Simulation summary

HfAgBaKS₄ [No. 112]
functional: MACE-MPA-0 (machine-learned potential)
remark: without LO-TO splitting
highest Γ-point phonon frequency: 351 1/cm

FeCs₂F₅ [No. 123], same cell size and shape as Rb₂FeF₅
functional: LDA+U
largest local magnetic moment (spin contribution): 4.260 μB

C₁₀H₈BF₂N₂ [No. 2]
functional: r2SCAN+D3(BJ)
lowest optical phonon frequency at Γ (imaginary shown as negative): 36.58 1/cm

ordered Ta₀.₇₅Nb₀.₂₅N [No. 44], (010)-plane biaxial strain: +1%, cell clamped out of plane
functional: r2SCAN
D(E) averaged from about 0.2 eV below to about 0.2 eV above EF: 0.034 states/eV per atom
ΔE vs. the undeformed cell: 5.688 meV per atom
average in-plane stress (tensile positive): 8.327 GPa

Pd₆Si [No. 123], at p = 6 GPa
functional: M06-SX
calculated band-gap energy: 0.00 eV

NbLi₃O₄ [No. 121], same cell size and shape as Li₃VO₄
functional: PBEsol
me*: 2.55 m0

Cu₇Rh [No. 187]
functional: SCAN
D(E) averaged from about 0.2 eV below to about 0.2 eV above EF: 0.384 states/eV per atom

CrLiS₂ [No. 12]
functional: mBJ
calculated band-gap energy: 1.74 eV

ScInS2 [P63/mmc], +1% biaxial strain in the (10-10) plane
functional: MGGAC
me*: 0.44 m0

Al₂W₃Ti₃C₄ [No. 156], +1.6% axial strain in the [0001] direction
functional: PBEsol
D(E) averaged from about 0.4 eV below to about 0.4 eV above EF: 0.389 states/eV per atom
ΔE vs. the undeformed cell: 2.927 meV per atom
axial stress under uniaxial loading (tensile positive): 4.970 GPa

Sn₂CoNiSr [No. 129]
functional: r2SCAN
formation energy: -0.23 eV/atom

Ge₅Si₈C [No. 160], -2% (0001) biaxial strain
functional: GFN1-xTB (tight binding)
D(E) averaged from about 0.4 eV below to about 0.4 eV above EF: 0.106 states/eV per atom
ΔE vs. the undeformed cell: 10.52 meV per atom
average in-plane stress (tensile positive): -3.974 GPa

V3Mo2 [R-3m]
functional: LAK
D(E) averaged from about 0.2 eV below to about 0.2 eV above EF: 0.830 states/eV per atom

CuAg₃Co₃Ir [No. 115]
functional: LDA
D(E) averaged from about 0.2 eV below to about 0.2 eV above EF: 1.090 states/eV per atom
spin polarisation in the vicinity of the Fermi level: -63.95 %
largest local magnetic moment (spin contribution): 1.691 μB

PtWTiSi₃ [No. 38]
functional: RPA@r2SCAN
remark: doubtful: it includes the strain energy of another functional's geometry
formation energy: -0.24 eV/atom

CsRbO2 [C2221], C2 order with 75% unlike pairs
functional: DD-r2SCANH
calculated band-gap energy: 4.84 eV

InSb3S2Te4 [Pm]
functional: SevenNet-0+D3(BJ) (machine-learned potential)
remark: without LO-TO splitting
highest Γ-point phonon frequency: 224 1/cm

C₁₁H₁₅CuCl₂N₂O₂ [No. 1], at p = 1 GPa
functional: DD-PBE0
calculated min. direct gap: 2.439 eV

L12 Fe₃Ge
functional: LDA
element-resolved orbital moment for the most magnetic element: 0.073 μB

Al₄PtCoRh₂ [No. 166]
functional: r2SCAN
magnetic moment: 0.20 Bohr magnetons per atom

Pb₃CoMn₂ [No. 65]
functional: PET-OMat-S (machine-learned potential)
remark: without LO-TO splitting
highest Γ-point phonon frequency: 214 1/cm

In₂PdF₅ [No. 123], +1% (001) biaxial strain
functional: LAK
D(E) averaged from about 0.2 eV below to about 0.2 eV above EF: 0.067 states/eV per atom

CdLi₄N₂ [No. 12], (0001)-plane biaxial strain: +2.4%, cell clamped out of plane
functional: r2SCAN+D4
remark: doubtful
optical constant k at λ = 589 nm: 0.211

PtNa₂S₂ [No. 71], -0.8% axial strain in the [010] direction
functional: optPBE-vdW
calculated min. direct gap: 1.459 eV

LaB6 [Pm-3m]
functional: r2SCAN
cell volume per atom: 10.2 A^3/atom
measured: volume = 10.26 Å³/atom (diffraction)

ordered Sn₀.₅Ge₀.₅Pb₄ [No. 44]
functional: WC
formation energy: 0.30 eV/atom

Ti₂ZrPb₃O₉ [No. 123]
functional: PBEsol
harmonic average of the effective mass of holes over crystal directions: 0.422 m0

C₁₃H₆Se₁₂ [No. 2]
functional: r2SCAN+D3(BJ)
cell volume per atom: 16.9 A^3/atom

Mn2AlB2 MAB phase [Cmmm]
functional: optB88-vdW
D(E) averaged from about 0.2 eV below to about 0.2 eV above EF: 0.539 states/eV per atom
spin polarisation in the vicinity of the Fermi level: 13.22 %
largest local magnetic moment (spin contribution): 0.310 μB
measured: ordered moment = 0.71 μB (for Mn, at 1.6 K, by neutron diffraction)

PbTlGeO₃F [No. 187]
functional: SevenNet-l3i5 (machine-learned potential)
cell volume per atom: 20.9 A^3/atom

BaCrS2 [P4/nmm], -3% biaxial strain in the (001) plane
functional: WC
magnetic moment: 0.97 Bohr magnetons per atom

C₁₀H₁₂N₂S₄ [No. 2]
functional: HSE06+D3(BJ)
remark: doubtful: it includes the strain energy of another functional's geometry
formation energy: -0.09 eV/atom